First-principles data

Task: estimate the r2SCAN meta-GGA result for MnCoNiIn (#216).
Answer: volume scaling exponent of the magnetic moment 0.47 and bulk modulus 144 GPa

Q: What does HSE06 hybrid DFT give for BiHfIrO6 (#163)?
A: The maximum absolute site-projected moment within Ir spheres is 0.91 μB and the maximum absolute site-projected moment within O spheres is 0.14 μB.

Q: What does HSE06 hybrid DFT give for double perovskite Ba2LuBiO6?
A: The calculated lowest direct bandgap is 3.45 eV, the calculated Eg^SOC is 3.40 eV and the calculated min. direct gap (incl. SOC) is 3.49 eV.

Task: estimate the r²SCAN+rVV10 result for Bi2SbAs3 (#59).
Answer: interband imaginary permittivity ε″ at 3 eV 4.7 and interband imaginary permittivity ε″ at 5 eV 1.3

Task: estimate the r2SCAN meta-GGA result for LaCuAsF (#129).
Answer: N(EF) 0.035 per eV per atom

Task: estimate the r2SCAN meta-GGA result for SrScSn (#129).
Answer: volume-normalised absorption cross-section of a small spherical particle in water over 400–700 nm 16 μm²/μm³ and volume-normalised absorption cross-section of a small spherical particle in water over 700–1350 nm 3.6 μm²/μm³

In the lab, C11H19N3O3 (P1) shows a volume of 8.81 Å³/atom (160 K, diffraction).
Task: estimate the r²SCAN+rVV10 result for C11H19N3O3 (#1).
Answer: atomic volume 8.2 Å³/atom

Q: What does r2SCAN meta-GGA give for YNiZn (#62)?
A: The ε′(633 nm) is -3.9 and the imaginary part of the dielectric constant at a wavelength of 633 nm is 20.

Task: estimate the HSE06 hybrid DFT result for Ba2GaSb2 (Ibam).
Answer: calculated band gap 0.00 eV

Q: What does r2SCAN meta-GGA give for RhAu7 (#225)?
A: The n(Rh 4d) per atom summed over filled states is 8.5, the occupied Rh 4d band centre relative to EF is -1.28 eV, the n(Au 5d) per atom summed over filled states is 9.7 and the occupied Au 5d band centre relative to EF is -4.16 eV.

Q: What does r²SCAN+rVV10 shifted to the HSE06 gap give for Cd2SnS4 (#82)?
A: The refractive index extrapolated to infinite wavelength is 2.38, the electronic part of the relative permittivity (εel) is 5.65, the real part of the complex refractive index at 589 nm is 2.55, the optical anisotropy Δn in the long-wavelength limit is 0.017, the birefringence (λ = 589 nm) is 0.016 and the direct absorption onset at α = 1 μm⁻¹ is 2.43 eV.

Q: What does r2SCAN meta-GGA give for Mn2Rh3Pt4 (#12)?
A: The n(Mn 3d) per atom summed over filled states is 5.5, the occupied Mn 3d band centre relative to EF is -2.98 eV, the n(Rh 4d) per atom summed over filled states is 8.3, the occupied Rh 4d band centre relative to EF is -2.70 eV, the n(Pt 5d) per atom summed over filled states is 8.9 and the occupied Pt 5d band centre relative to EF is -3.71 eV.

Q: What does HSE06 hybrid DFT give for Cd2GeTe4 (#82)?
A: The calculated band gap is 1.29 eV.

Q: What does r²SCAN+U+rVV10 shifted to the HSE06 gap give for C8H16CoO12 (P-1)?
A: The refractive index at 589 nm for light polarized at 24° to a is 1.55, the refractive index for 589 nm light polarised at an angle of 33° to the b-axis is 1.84 and the n at 589 nm along the indicatrix axis 24° from the crystallographic c axis is 1.88.

Q: What does r2SCAN meta-GGA give for CeFe2GeN (Cmcm)?
A: The m(Ce) is 0.75 μB.

Task: estimate the r2SCAN meta-GGA result for RbNaNiAs2 (#63).
Answer: first-neighbor distance r(Ni–As) 2.34 Å, first-neighbor distance r(Na–Ni) 2.91 Å and first-neighbor distance r(Rb–As) 3.51 Å